DFT results

According to DFT (PBEsol), alumotantite (AlTaO4) (-2% uniaxial deformation along [010]) has an a-axis length of 4.507 Å, a cell length b of 11.07 Å, a c lattice constant of 4.789 Å, a mass density of 7.558 g/cm³, a mean nearest-neighbour distance of 1.888 Å and a smallest first-neighbour distance of tantalum of 1.915 Å. When AlTaO4 (Pbcn) is measured, a = 4.473, b = 11.308, c = 4.775 Å (diffraction, on the paper's own axes). When unstrained AlTaO4 (alumotantite, Pbcn) is measured, the density is 7.47 g/cm³. At the DFT (r2SCAN) level, Hf6CN5 (No. 164) (-1% uniaxial deformation along [1-100]) shows an a-axis length of 3.187 Å, a c lattice constant of 15.71 Å, a mass density of 13.76 g/cm³, a mean nearest-neighbour distance of 2.247 Å, a smallest first-neighbour distance of hafnium of 2.239 Å and a longest Hf–neighbour distance in the first coordination sphere of 2.311 Å. At the PBE+U level, Mg2CrMn2O8 (No. 31) shows an a-axis length of 5.830 Å, a cell length b of 5.025 Å and a c lattice constant of 9.445 Å. According to DFT (PBEsol), tetragonal perovskite PbTiO3 has an a-axis length of 3.875 Å, a mass density of 7.995 g/cm³, a mean nearest-neighbour distance of 1.999 Å, a smallest first-neighbour distance of lead of 2.508 Å and a longest Pb–neighbour distance in the first coordination sphere of 2.782 Å. Experimentally, PbTiO3 (P4mm) has a = 3.902, c = 4.143 Å (tetragonal perovskite) and a density of 7.78 g/cm³ (ceramic). According to PBE+D3(BJ), VZrS2Se2 (P-3m1) (+3% biaxial strain in the (0001) plane) has an a-axis length of 3.595 Å, a c lattice constant of 11.19 Å, a mass density of 4.830 g/cm³, a mean nearest-neighbour distance of 2.548 Å, a smallest first-neighbour distance of vanadium of 2.434 Å and a longest V–neighbour distance in the first coordination sphere of 2.434 Å. At the PBE+U level, bennesherite (Ba2FeSi2O7) shows an a-axis length of 8.409 Å and a c lattice constant of 5.407 Å. Experimentally, it has a = 8.326, c = 5.34 Å (300 K, powder XRD). According to DFT (r2SCAN), MgZnO2 (No. 8) (-1.2% uniaxial deformation along [010]) has an a-axis length of 10.68 Å, a cell length b of 3.194 Å, a c lattice constant of 9.172 Å, a mass density of 4.289 g/cm³, a mean nearest-neighbour distance of 1.964 Å and a smallest first-neighbour distance of zinc of 1.974 Å. At the PBE+D3(BJ) level, Bi3SbSeTe5 (No. 8) shows an a-axis length of 20.08 Å, a cell length b of 4.313 Å, a c lattice constant of 7.461 Å, a mass density of 7.595 g/cm³, a mean nearest-neighbour distance of 3.000 Å and a lattice parameter β (conventional cell) of 97.37 deg. At the DFT (PBEsol) level, LaScO3 (I4/mcm) (at 2.5 GPa) shows an a-axis length of 5.617 Å, a c lattice constant of 8.080 Å, a mass density of 6.040 g/cm³, a mean nearest-neighbour distance of 2.128 Å, a smallest first-neighbour distance of lanthanum of 2.457 Å and a longest La–neighbour distance in the first coordination sphere of 2.457 Å. As measured, LaScO3 (perovskite, Pnma) at ambient pressure has a density of 5.786 g/cm³ (from unit-cell volume). At the DFT (r2SCAN) level, rock-salt NbN shows an a-axis length of 4.406 Å, a mass density of 8.303 g/cm³, a mean nearest-neighbour distance of 2.203 Å and a minimum distance from Nb to any other atom of 2.203 Å. In experiments on NbN (Fm-3m), a = 4.394 Å (NaCl type, 298 K) and the density is 8.47 g/cm³ (fcc). According to rev-vdW-DF2, Mo3VTe8 (No. 187) ((0001)-plane biaxial strain: -3%) has an a-axis length of 3.439 Å, a c lattice constant of 28.42 Å, a mass density of 7.754 g/cm³, a mean nearest-neighbour distance of 2.706 Å, a smallest first-neighbour distance of molybdenum of 2.716 Å and a longest Mo–neighbour distance in the first coordination sphere of 2.717 Å. At the PBE+U level, SrP2Cr2O8 (P1) shows an a-axis length of 4.897 Å, a cell length b of 5.063 Å and a c lattice constant of 7.978 Å. According to rev-vdW-DF2, WMoSeTe3 (No. 156) ((0001)-plane biaxial strain: +1.2%) has an a-axis length of 3.529 Å, a c lattice constant of 13.75 Å, a mass density of 8.304 g/cm³, a mean nearest-neighbour distance of 2.687 Å, a smallest first-neighbour distance of molybdenum of 2.580 Å and a longest Mo–neighbour distance in the first coordination sphere of 2.745 Å. At the DFT (PBE) level, NaBiTeSe (No. 156) (P3m1 ordering, 33% unlike pairs) shows an a-axis length of 5.173 Å, a c lattice constant of 13.40 Å, a mass density of 4.691 g/cm³ and a mean nearest-neighbour distance of 2.871 Å. According to DFT (r2SCAN), Y2AlBN4 (Cm) (at 2.5 GPa) has an a-axis length of 11.02 Å, a cell length b of 3.395 Å, a c lattice constant of 6.174 Å, a mass density of 4.380 g/cm³, a mean nearest-neighbour distance of 1.771 Å and a smallest first-neighbour distance of yttrium of 2.163 Å. At the DFT (PBEsol) level, PbBi2Te4 (No. 119) (at a pressure of 6 GPa) shows an a-axis length of 6.050 Å, a c lattice constant of 11.91 Å, a mass density of 8.647 g/cm³, a mean nearest-neighbour distance of 2.995 Å, a smallest first-neighbour distance of tellurium of 2.961 Å and a longest Te–neighbour distance in the first coordination sphere of 3.145 Å. Experimentally, PbBi2Te4 (trigonal, R-3m) at ambient pressure has a density of 7.92 g/cm³. At the DFT (PBEsol) level, ZrTiN2 (R-3m) (+1% biaxial strain in the (0001) plane) shows an a-axis length of 3.139 Å, a c lattice constant of 15.04 Å, a mass density of 6.486 g/cm³, a mean nearest-neighbour distance of 2.182 Å, a smallest first-neighbour distance of zirconium of 2.250 Å and a longest Zr–neighbour distance in the first coordination sphere of 2.250 Å. According to DFT (PBEsol), Na2La2Ti3O10 (No. 139) (at a pressure of 4 GPa) has an a-axis length of 3.801 Å, a c lattice constant of 28.08 Å, a mass density of 5.135 g/cm³, a mean nearest-neighbour distance of 1.983 Å, a smallest first-neighbour distance of oxygen of 1.732 Å and a longest O–neighbour distance in the first coordination sphere of 1.946 Å. Experimentally, Na2La2Ti3O10 (I4/mmm) at ambient pressure has a = 3.835, c = 28.574 Å (diffraction). According to DFT (PBE), Ti6GaBSb (No. 174) (at a pressure of 16 GPa) has an a-axis length of 6.787 Å, a c lattice constant of 3.282 Å, a mass density of 6.208 g/cm³, a mean nearest-neighbour distance of 2.474 Å, a smallest first-neighbour distance of antimony of 2.703 Å and a longest Sb–neighbour distance in the first coordination sphere of 2.713 Å. At the DFT (PBEsol) level, Ga7AlP3As5 (No. 8) shows an a-axis length of 13.09 Å, a cell length b of 3.946 Å, a c lattice constant of 13.66 Å, a mass density of 4.697 g/cm³, a mean nearest-neighbour distance of 2.392 Å and a lattice parameter β (conventional cell) of 100.1 deg. At the DFT (r2SCAN) level, SiO2 (No. 9) (-1.2% uniaxial deformation along [010]) shows an a-axis length of 5.086 Å, a cell length b of 8.505 Å, a c lattice constant of 8.238 Å, a mass density of 2.242 g/cm³, a mean nearest-neighbour distance of 1.607 Å and a smallest first-neighbour distance of silicon of 1.602 Å. Experimentally, SiO2 (Cc) has a = 18.49, b = 4.991 Å (single crystal, single-crystal X-ray diffraction, on the paper's own axes). Experimentally, unstrained SiO2 (tridymite, Cc) has a density of 2.3 g/cm³. According to DFT (PBE), In3GaP4 (No. 115) ((001)-plane biaxial strain: -0.8%) has an a-axis length of 4.095 Å, a c lattice constant of 11.82 Å, a mass density of 4.509 g/cm³, a mean nearest-neighbour distance of 2.508 Å, a smallest first-neighbour distance of phosphorus of 2.428 Å and a longest P–neighbour distance in the first coordination sphere of 2.563 Å. According to DFT (PBE), Zn3SSeTe (P3m1) (+1.5% biaxial strain in the (11-20) plane) has an a-axis length of 4.122 Å, a c lattice constant of 20.39 Å, a mass density of 4.876 g/cm³, a mean nearest-neighbour distance of 2.482 Å, a smallest first-neighbour distance of selenium of 2.494 Å and a longest Se–neighbour distance in the first coordination sphere of 2.522 Å. At the DFT (LDA) level, TaNbC2 (No. 187) ((0001)-plane biaxial strain: +1.6%) shows an a-axis length of 3.720 Å, a c lattice constant of 4.345 Å, a mass density of 9.499 g/cm³, a mean nearest-neighbour distance of 2.148 Å, a smallest first-neighbour distance of carbon of 2.148 Å and a longest C–neighbour distance in the first coordination sphere of 2.172 Å. At the DFT (LDA) level, ZrSiS (P4/nmm) shows an a-axis length of 3.492 Å, a c lattice constant of 7.981 Å, a mass density of 5.167 g/cm³, a mean nearest-neighbour distance of 2.567 Å, a smallest first-neighbour distance of sulfur of 2.616 Å and a longest S–neighbour distance in the first coordination sphere of 2.787 Å. When ZrSiS (P4/nmm) is measured, a = 3.545, c = 8.058 Å (tetragonal PbFCl type, single crystal, 293 K, single-crystal X-ray diffraction) and the density is 4.91 g/cm³ (tetragonal, directly measured density). According to DFT (PBE), Sr2OTe (No. 166) has an a-axis length of 4.153 Å, a c lattice constant of 21.33 Å, a mass density of 4.986 g/cm³ and a mean nearest-neighbour distance of 2.889 Å. According to DFT (PBEsol), Li4PbSiP4 (No. 38) has an a-axis length of 10.49 Å, a cell length b of 3.246 Å, a c lattice constant of 10.82 Å, a mass density of 3.488 g/cm³ and a mean nearest-neighbour distance of 2.407 Å. At the DFT (PBE) level, α-quartz GeO2 (+1.5% uniaxial deformation along [11-20]) shows an a-axis length of 5.095 Å, a c lattice constant of 5.751 Å, a mass density of 3.994 g/cm³, a mean nearest-neighbour distance of 1.767 Å, a smallest first-neighbour distance of oxygen of 1.767 Å and a longest O–neighbour distance in the first coordination sphere of 1.772 Å. In experiments on unstrained GeO2 (P3221), a = 4.989, c = 5.653 Å (single crystal, 295 K, single-crystal X-ray diffraction). In experiments on unstrained GeO2 (hexagonal, α-quartz type, P3121), the density is 4.228 g/cm³. At the DFT (r2SCAN) level, V2O5 (No. 139) (at a pressure of 2.5 GPa) shows an a-axis length of 4.931 Å, a c lattice constant of 8.623 Å, a mass density of 2.881 g/cm³, a mean nearest-neighbour distance of 1.769 Å, a smallest first-neighbour distance of oxygen of 1.736 Å and a longest O–neighbour distance in the first coordination sphere of 1.793 Å. When V2O5 (rhombic, Pmmn) at ambient pressure is measured, the density is 3.357 g/cm³ (291 K). At the DFT (r2SCAN) level, Ta2W2Mo3 (No. 12) ((001)-plane biaxial strain: -1.6%) shows an a-axis length of 18.02 Å, a cell length b of 4.445 Å, a c lattice constant of 2.836 Å, a mass density of 14.95 g/cm³, a mean nearest-neighbour distance of 2.718 Å and a smallest first-neighbour distance of tantalum of 2.717 Å. According to DFT (PBE), Li16Nb2N8O (No. 148) ((11-20)-plane biaxial strain: -0.75%) has an a-axis length of 5.950 Å, a c lattice constant of 25.26 Å, a mass density of 2.717 g/cm³, a mean nearest-neighbour distance of 2.005 Å, a smallest first-neighbour distance of oxygen of 1.958 Å and a longest O–neighbour distance in the first coordination sphere of 2.047 Å. Measurements on unstrained Li16Nb2N8O (R-3) find a = 5.984 Å (single crystal, single-crystal diffraction). According to DFT (PBEsol), Ba2In2O5 (No. 46) (+1% uniaxial deformation along [100]) has an a-axis length of 16.69 Å, a cell length b of 6.112 Å, a c lattice constant of 5.941 Å, a mass density of 6.403 g/cm³, a mean nearest-neighbour distance of 2.210 Å and a smallest first-neighbour distance of indium of 2.049 Å. Experiment gives Ba2In2O5 (Ima2) a = 16.754, b = 6.105, c = 5.973 Å (diffraction, on the paper's own axes).